Calculated properties

rev-vdW-DF2 predicts that hexagonal InB$_5$N$_6$ in #189 has a mean atomic volume of 10.0 A^3/atom.
PET-OMat-S (machine-learned potential) gives monoclinic CaScBiTe$_2$Se$_2$ in #10 a mean atomic volume of 30.7 A^3/atom.
Measurements on unstrained TiO2 (rutile, P42/mnm) find an electronic permittivity of 7.37 (weighted mean over directions) and a refractive index of 2.62 (smaller of the two principal indices). DFT (PBEsol) predicts that rutile TiO2 in P42/mnm (-2% biaxial strain in the (001) plane) has a lowest zone-center optical phonon frequency (negative if imaginary) of 87.14 cm-1, a ⟨ε$_∞$⟩ of 8.051 and a zero-frequency electronic refractive index (directional average) of 2.837.
vdW-DF2 predicts that zinc-blende ZnSe has an E − E$_{WZ}$ of 0.47 meV/atom.
DFT (PBEsol) predicts that trigonal CsTlTiBr$_6$ in #156 has a formation energy of -1.42 eV atom⁻¹.
TPSS gives tetragonal CoNi$_3$Si$_8$ in #123 a D(E) averaged from about 0.4 eV below to about 0.4 eV above E$_F$ of 0.197 states/eV per atom.
EAM (force field) gives orthorhombic W$_2$PtNi in #47 (+1.5% equibiaxial strain in (001), other strain components zero) an E$_{strained}$ − E$_{unstrained}$ of 8.040 meV/atom and a direction-averaged in-plane stress σ$_{ip}$ (positive for tension) of 5.463 GPa.
TPSS predicts that rock-salt VN has a D(E) averaged from about 0.2 eV below to about 0.2 eV above E$_F$ of 0.845 states/eV per atom and a mean magnitude of the group velocity on the Fermi surface of 4.346 10⁵ m/s.
DFT (LDA) predicts that hexagonal WCrP$_2$I$_2$ in #187 has a mean atomic volume of 18.9 A^3/atom.
PBE+D3(BJ) predicts that hexagonal ordered W$_{0.5}$Mo$_{0.5}$Se$_2$ in #187 (+0.5% biaxial strain parallel to (0001)) has an out-of-plane strain normal to (0001) of -0.197 %.
DFT (r2SCAN) gives a sheet of Ga4SeS3 (remark: doubtful) a valence band maximum below the vacuum level of 6.35 eV.
DFT (PBEsol) predicts that tetragonal LaZn$_2$InAs in #129 has a D(E) averaged from about 0.2 eV below to about 0.2 eV above E$_F$ of 0.355 states/eV per atom.
PBE+U predicts that monoclinic SrV$_2$F$_8$ in #12 has a formation energy of -3.40 eV atom⁻¹.
PET-OMat-S (machine-learned potential) predicts that elpasolite Cs$_2$NaYF$_6$ in #225 has a Hill-averaged shear modulus G$_H$ of 16.53 GPa, a Young's modulus E in the Hill approximation of 42.12 GPa, an elastic constant C$_{11}$ of 49.12 GPa, an elastic constant C$_{12}$ of 21.97 GPa, an elastic constant C$_{44}$ of 18.86 GPa and a Poisson's ratio ν$_H$ in the Hill approximation of 0.274.
PBE+U predicts that tetragonal Sr$_2$MnNbO$_6$ in #139 has a magnetic moment per atom of 0.00 μ_B/atom.
When BN (F-43m) is measured, the volume is 5.91 Å³/atom (diffraction). GFN1-xTB (tight binding) gives BN in Fm-3m a mean atomic volume of 5.5 A^3/atom.